Calculated properties

an estimate of Ce³⁺'s light (PBEsol ΔSCF and a learned potential's force constants, scaled to measurement) gives tetragonal LaOF a predicted energy of the 5d–4f luminescence of Ce³⁺ of 3.45 eV.